Formula & Symmetry & System & Theory & Remark & Result & experiment \\
\hline
Lu2NbO5(OH) & Pc & - & DFT-r2SCAN & - & E$_{form}$ -3.15 eV atom⁻¹ & - \\
YGe2 & P6/mmm & - & DFT-r2SCAN & - & magnetic moment 0.00 Bohr magnetons per atom & - \\
NaCo2O4 & #2 & - & r2SCAN+U & - & maximum local magnetic moment 1.04 Bohr magnetons; magnetization 0.00 T; ferromagnetic stabilization energy relative to the lowest competing magnetic order -15 meV per magnetic atom & Na0.5CoO2 (alloy, Pmmn): ordered moment = 0.34 μB (for Co, Co1 site (larger moment), low temperature, neutron diffraction) \\
CsNiO$_{2}$ & #12 & - & DFT-r2SCAN & - & E$_{form}$ -1.33 eV atom⁻¹ & - \\
NaSbTe$_{2}$ & #166 & - & DFT-HSE06 & - & calculated minimum vertical gap between the valence and conduction bands 1.45 eV & NaSbTe2 (alloy, Fm-3m): band gap = 0.47 eV \\
RbCrF$_{6}$ & #148 & - & r2SCAN+U & - & calculated minimum vertical gap between the valence and conduction bands 0.85 eV & - \\
Ba$_{2}$Cr$_{5}$O$_{10}$ & #12 & - & DFT-r2SCAN & the magnetic order is undecided & maximum local magnetic moment 2.36 Bohr magnetons; magnetization 0.40 T; magnitude of the spin polarisation P at the Fermi energy 100 %; ferromagnetic stabilization energy relative to the lowest competing magnetic order -7 meV per magnetic atom & - \\
BaLaIn4 & P63/mmc & no spin & DFT-r2SCAN & - & E$_{form}$ -0.63 eV atom⁻¹ & - \\
BaH2 & Pnma & - & G0W0 from HSE06 & - & smallest direct quasiparticle gap from G0W0 on top of HSE06 5.69 eV; difference between the lowest direct and fundamental band gaps (E$_{dir}$ − E$_{g}$) from G₀W₀ on top of HSE06 0.60 eV & - \\
ordered TlBr$_{0.5}$Cl$_{0.5}$ & #166 & - & DFT-r2SCAN & - & magnetic moment 0.00 Bohr magnetons per atom & - \\
Cs5At4Cl & P4/mmm & - & r2SCAN+rVV10 & - & mean atomic volume 46.7 Å^3/atom & - \\
KMg$_{4}$BiSb$_{2}$ & #166 & - & DFT-HSE06 & - & calculated band-gap energy 0.97 eV & - \\